DFT results

When orthorhombic CsLiThS3 (Cmcm) is calculated with r2SCAN+rVV10 shifted to the HSE06 gap, the direct absorption edge (α = 1 μm⁻¹) is 3.95 eV, the calculated absorption onset energy minus bandgap is 0.25 eV, the direct absorption edge (α = 10 μm⁻¹) is 4.23 eV, the linear absorption coefficient (direct transitions, 589 nm) is 0.00 per μm and the ideal solar cell efficiency η (thickness L = 0.5 μm, direct absorption) is 0.1 %.
We ran r2SCAN+rVV10 on orthorhombic RbAgCdSe2 (Cmme) and found that its E_above_hull is 22 meV atom⁻¹, its E_coh per atom is 2.94 eV atom⁻¹ and its volumetric mass density is 5.39 g/cm^3.
When orthorhombic La2Ni3Zn (Fmmm) is calculated with r²SCAN, the ΔE_f is -0.28 eV atom⁻¹.
We ran r2SCAN+rVV10 on monoclinic Cs6IBr5 (C2/m) and found that its ΔE_f is -1.97 eV atom⁻¹.
When orthorhombic Fe2Rh3Si (Cmmm) is calculated with r²SCAN, the ΔE_f is -0.45 eV atom⁻¹.
When orthorhombic BiCuZrS4 (Imma) is calculated with r²SCAN, the average volume per atom is 22.3 A^3/atom.
When tetragonal YSc2Cu3 (P4/mmm) is calculated with r²SCAN, the absorption cross section per particle volume (C_abs/V) for a small sphere immersed in water, 400 to 700 nm is 28 μm²/μm³ and the absorption cross section per particle volume (C_abs/V) for a small sphere immersed in water, 700 to 1350 nm is 7.7 μm²/μm³.
When orthorhombic C12H8N2O4S3 (P2_12_12) is calculated with r2SCAN+rVV10 shifted to the HSE06 gap, the refractive index for 589 nm light polarised parallel to the a-axis is 2.21, the refractive index at 589 nm for light polarized along b is 2.27 and the refractive index at 589 nm for light polarized along c is 1.94.
Experiment gives CsAl3P6O20 (Aea2) a volume of 13.50 Å³/atom (diffraction). When orthorhombic CsAl3P6O20 (Aea2) is calculated with r²SCAN, the average volume per atom is 13.7 A^3/atom.
We ran r2SCAN+rVV10 on orthorhombic Sr2CuAsP (Pmmn) (remark: metallic, and in good metals electrons carry most of the heat) and found that its bulk/shear modulus ratio is 2.07, its longitudinal speed of sound is 4.44 km s⁻¹, its transverse acoustic velocity is 2.41 km s⁻¹, its average sound velocity is 2.69 km s⁻¹, its Debye temperature is 273 K and its κ_min is 0.60 W m-1 K-1.
When monoclinic SrY2IrO6 (P2_1/c) is calculated with r²SCAN, the mean Bader atomic volume of yttrium is 13.1 Å3, the mean Bader atomic volume of strontium is 16.4 Å3, the mean Bader atomic volume of iridium is 12.7 Å3 and the mean Bader atomic volume of oxygen is 13.7 Å3.
We ran r²SCAN on orthorhombic Tb2Al3Ge4 (Cmce) and found that its Drude plasma energy ħΩ_p is 3.58 eV, its Fermi velocity v_F (rms) is 6.44 ×10⁵ m/s, its ρ·λ is 28.1 ×10⁻¹⁶ Ω m², its minimum unscreened plasma frequency is 1.84 eV, its Drude plasma energy (maximum over directions) is 5.07 eV and its figure of merit ρλ along the optimal transport axis is 17.4 ×10⁻¹⁶ Ω m².
We ran r²SCAN on orthorhombic Ce2O(PO4)2 (Cmce) and found that its mean atoms-in-molecules (AIM) charge on Ce is 2.54 e, its mean atoms-in-molecules (AIM) charge on P is 3.89 e and its mean atoms-in-molecules (AIM) charge on O is -1.43 e.
We ran r²SCAN on orthorhombic La6AgIn5 (Cmmm) (remark: elastically unstable) and found that its elastic tensor component C44 is 33.5 GPa, its elastic tensor component C55 is 35.5 GPa and its elastic tensor component C66 is -1.9 GPa.
We ran r2SCAN+rVV10 shifted to the HSE06 gap on tetragonal Tl3PbCl5 (P4_1) and found that its direct absorption edge (α = 1 μm⁻¹) is 4.04 eV, its calculated absorption onset energy minus bandgap is 0.11 eV, its direct absorption edge (α = 10 μm⁻¹) is 4.23 eV, its linear absorption coefficient (direct transitions, 589 nm) is 0.00 per μm and its ideal solar cell efficiency η (thickness L = 0.5 μm, direct absorption) is 0.0 %.
We ran r2SCAN + spin-orbit coupling on tetragonal BaFeNiAs2 (I-4m2) and found that its magnetocrystalline anisotropy energy per unit volume is -0.44 MJ/m³ and its MCA energy is -0.28 meV per magnetic atom.